crystal  space group  case  observed  theory  remark  result
PbCdTe2  No. 156  -  -  LDA  -  hole mass (harmonic mean over directions) 0.409 m_e
TaWSi4  No. 12  -1.2% biaxial strain in the (010) plane  -  PBE  -  lattice constant a 8.549 Å; lattice constant b 3.284 Å; lattice constant c 6.438 Å; density 9.458 g/cm³; mean distance to the nearest neighbour 2.636 Å; shortest distance from Si to its first shell of neighbours 2.630 Å
AlInGa4P4As2  No. 8  +2% biaxial strain in the (100) plane  -  HSE06  -  theoretical smallest direct gap 1.783 eV
TaMoS4  P-6m2  +3% biaxial strain in the (0001) plane  -  rVV10  -  density of states within about 0.2 eV of the Fermi level 0.420 states/eV per atom
Au2GaAlO4  P-3m1  -  -  SevenNet-l3i5 (machine-learned potential)  -  formation energy -1.53 eV per atom
thorium diarsenide  No. 129  -  volume 23.86 Å³/atom (diffraction)  BLYP  -  volume 25.9 Å³ per atom
Ga2Al2As3Sb  Pm  -  -  rSCAN  -  electron effective mass 0.12 electron masses
In3CuSn  No. 8  -  -  r2SCAN  doubtful: the k-mesh, or the interpolation on it, may be too coarse  density of states within about 0.2 eV of the Fermi level 0.356 states/eV per atom
LaYAl2O6  No. 155  -2.4% uniaxial strain along [0001], other dimensions held  -  PBE  -  energy relative to the unstrained cell 7.534 meV/atom; uniaxial stress, positive in tension -9.291 GPa
TiAgCoAl  No. 47  on the lattice of TiRhCoAl  -  LAK  -  density of states within about 0.2 eV of the Fermi level 0.690 states/eV per atom; mean Fermi velocity 3.036 10⁵ m/s; spin polarisation near the Fermi level -0.82 %; largest spin moment on one atom 1.434 μB
TaSnS3Se  -  isolated sheet, +4% biaxial strain in its plane  -  PW91  -  density of states within about 0.2 eV of the Fermi level 0.337 states/eV per atom; energy relative to the unstrained cell 26.89 meV/atom; mean in-plane stress, positive in tension 2.561 N/m
TiSiC2  No. 156  +2% biaxial strain in the (0001) plane  -  r2SCAN  -  lowest optical phonon at the zone centre (negative if imaginary) 80.38 cm⁻¹; mean electronic relative permittivity 11.17; long-wavelength refractive index (mean over directions) 3.342
MgIr2Si  No. 225  -  -  PBEsol  doubtful: the average over energy may be far from the value at the Fermi level itself, and can even change the other way  density of states within about 0.2 eV of the Fermi level 0.391 states/eV per atom; mean Fermi velocity 3.211 10⁵ m/s
Hf3CN2  C2/m  -2% biaxial strain in the (001) plane  -  r2SCAN  -  theoretical band gap 0.00 eV
YbGePI  No. 160  -  -  rev-vdW-DF2  -  density 6.297 g/cm³; mean distance to the nearest neighbour 2.782 Å; lattice constant a 3.984 Å; lattice constant c 23.23 Å; mean distance from the I site to its 3 nearest neighbours 3.069 Å
ordered Mg0.6Zn0.4O  No. 166  at 4 GPa  -  rigid-ion Morse (force field)  -  volume 9.1 Å³ per atom
Ti3CN2  No. 11  -3% biaxial strain in the (001) plane, other dimensions held  -  PBE  -  mean distance to the nearest neighbour 2.084 Å; shortest distance from Ti to its first shell of neighbours 2.078 Å; longest distance from Ti to its first shell of neighbours 2.111 Å
BVCSn  R3m  -  -  PET-MAD-S 1.6 (machine-learned potential)  doubtful: it includes the strain energy of another functional's geometry  formation energy 0.24 eV per atom
Ca3Mn2O7  No. 63  -1.2% uniaxial strain along [001]  unstrained Ca3Mn2O7 (Cmcm): volume 11.21 Å³/atom (diffraction)  MACE-MPA-0+D3(BJ) (machine-learned potential)  -  volume 11.3 Å³ per atom
clinoenstatite (magnesium metasilicate)  No. 14  -  MgSiO3 (enstatite, Pbca): band gap 8.8 eV (300 K, normal-incidence specular reflectance)  r2SCAN  -  theoretical band gap 5.64 eV
γ-titanium monoaluminide  No. 123  -  -  PBEsol  -  volume 15.8 Å³ per atom
ordered In0.5Ga0.5Sb  No. 156  +2% uniaxial strain along [11-20]  -  PET-OMat-S (machine-learned potential)  without LO-TO splitting  highest zone-center phonon 189 cm⁻¹
germanium(II) sulfide  -  isolated sheet  -  RPBE  -  ionization energy 5.04 eV
Fe3Co3Pd2Ni4  No. 8  -  -  PBEsol  -  formation energy 0.05 eV per atom
HfMo5N6  No. 162  -  -  PBE  doubtful  formation energy -0.55 eV per atom
ordered In0.25Ga0.75S  No. 156  -  -  PET-MAD-S 1.6+D3(BJ) (machine-learned potential)  -  bulk modulus 38 GPa
CaCdPF  No. 129  -  -  LDA  -  theoretical band gap 1.21 eV
alpha-NiS  P63/mmc  +0.75% uniaxial strain along [1-100]  -  PET-OMat-S (machine-learned potential)  -  energy relative to the unstrained cell 0.134 meV/atom; uniaxial stress, positive in tension 0.492 GPa
PbSi4C3Ge2  R3m  at 4 GPa  -  GFN1-xTB (tight binding)  -  volume 15.5 Å³ per atom
Hf2MnCo  No. 139  -  -  SevenNet-l3i5 (machine-learned potential)  -  energy relative to the P4/mmm order with 33% unlike pairs 32.29 meV/atom
SiGe  P21/m  +1% biaxial strain in the (001) plane  Si0.5Ge0.5 (diamond-type random alloy, Fd-3m): highest zone-centre phonon 490 cm⁻¹ (film, 300 K, Raman scattering)  r2SCAN  without LO-TO splitting  highest zone-center phonon 486 cm⁻¹
TaTi2Co8Ni  No. 25  -  -  PBE  -  magnetic moment 0.51 μB per atom